With r²SCAN, we obtain for trigonal Zr3Pd3Ga2Te (space group P3m1) a formation energy of -0.75 eV/atom. With HSE, we obtain for tetragonal Rb2HgNiCl6 (space group I4/mmm) a calculated least direct gap of 2.07 eV and a density of 3.98 g/cm³. With r²SCAN, we obtain for rhombohedral Li2Y3CuGe3 (space group R3m) a shear modulus of 52.2 GPa and a Young's modulus of 126 GPa. Calculations on Ti2RhIrBi2 (space group I-42d) with r²SCAN+D4 yield a density of 11.09 g/cm³ and an energy above competing phases of 39 meV/atom. With r²SCAN+U, we obtain for CrRh2O4 (space group I41/amd) a density of 6.92 g/cm³. Calculations on Ti2Rh6B (space group P4/mmm) with r²SCAN yield a magnetic moment of 0.00 μB/atom. Calculations on Pb2ZnWO6 (space group R-3) with HSE yield a calculated band gap of 3.53 eV. Calculations on cubic KPdF3 (space group Pm-3m) with r²SCAN yield a magnetic moment of 0.00 μB/atom. With r²SCAN+U, we obtain for tetragonal LiCrGeO4 (space group P-4m2) a density of 4.69 g/cm³. Experimentally, LiCrGeO4 (spinel, Fd-3m) has a density of 4.72 g/cm³ (X-ray density). With GGA-PBEsol, we obtain for tetragonal Zr2TcH6 (space group I4/mmm) a formation energy of -0.46 eV/atom. Calculations on hexagonal TmOs3B2 (space group P6/mmm) with GGA-PBE yield a bulk modulus of 262 GPa. With r²SCAN, we obtain for hexagonal BeMoO4 (space group P6_3mc) a magnetic moment of 0.00 μB/atom. With r²SCAN+U, we obtain for cubic Ba2SrF6 (space group Fm-3m) a magnetic moment of 0.00 μB/atom. With HSE, we obtain for tetragonal Ag2GaAlTe4 (space group I-4) a calculated band gap of 1.64 eV. With GGA-PBE, we obtain for trigonal BiVO4 (space group P3_121) a volume of 18.4 Å³/atom. Measurements on BiVO4 (Pbcn) find a volume of 13.51 Å³/atom (diffraction). With r²SCAN, we obtain for cubic BeF2 (space group I2_13) a magnetic moment of 0.00 μB/atom. With r²SCAN+U, we obtain for monoclinic Cr2SiO5 (space group C2/c) a density of 4.77 g/cm³ and an energy above competing phases of 128 meV/atom. With GGA-PBEsol, we obtain for tetragonal KEuO2 (space group I-42d) an energy to lift an f electron into the empty bands, in the Hubbard-I limit of 8.0 eV. Calculations on rhombohedral KMnWF6 (space group R3) with r²SCAN+U yield a calculated band gap of 3.48 eV. With GGA-PBE, we obtain for Li9VAs4 (space group Cmm2) a magnetic moment of 0.14 μB/atom. Calculations on trigonal CsTa(PO4)2 (space group P-3) with r²SCAN yield a density of 4.16 g/cm³, an energy above competing phases of -26 meV/atom and a cohesive energy of 5.87 eV/atom. With HSE, we obtain for LuTeI (space group R3m) a calculated band gap of 2.43 eV. With r²SCAN, we obtain for tetragonal MnS (space group I4/mmm) a magnetic moment of 0.00 μB/atom. With r²SCAN, we obtain for fcc Th (NSP calculation) a density of 12.04 g/cm³, a cohesive energy of 5.94 eV/atom and a states at Fermi level of 1.16 per eV per atom. In experiments on Th (Fm-3m), the density is 11.72 g/cm³ (given as specific gravity) and the cohesive energy is 5.926 eV per atom. Calculations on CaCr2Se4 (space group Fd-3m) with r²SCAN yield a volume of 24.3 Å³/atom. Calculations on B2O3-I (NSP calculation) with r²SCAN yield a formation energy of -2.54 eV/atom. When B2O3 (α (hexagonal), P3121) is measured, the formation enthalpy is -1272.8 kJ/mol, or -2.6383 eV/atom (single crystal). With r²SCAN, we obtain for MgMn4S8 (space group R-3m) a density of 3.32 g/cm³, an energy above competing phases of 32 meV/atom, a cohesive energy of 3.88 eV/atom and a states at Fermi level of 0.23 per eV per atom. Calculations on cubic Rh2VSn (space group Fm-3m) with r²SCAN yield a largest atomic moment of 1.87 μB, a magnetisation of 0.56 T, a size of the spin polarisation at Fermi level of 59 % and a lead of parallel spins over the best other order of 66 meV per magnetic atom. With r²SCANh, we obtain for tetragonal ZnGaBS4 (space group I-4) a volume of 17.9 Å³/atom. With r²SCAN, we obtain for MnCoPt (space group Imm2) (remark: the magnetic order is undecided) a largest atomic moment of 3.76 μB, a magnetisation of 0.00 T, a size of the spin polarisation at Fermi level of 0.0 % and a lead of parallel spins over the best other order of -2 meV per magnetic atom. With r²SCAN+rVV10, we obtain for tetragonal ZnAl2Se4 (space group I-4) a magnetic moment of 0.00 μB/atom. Calculations on ErTiGe (space group P4/nmm) with GGA-PBE yield a volume of 20.6 Å³/atom. When it is measured, the volume is 20.22 Å³/atom (diffraction).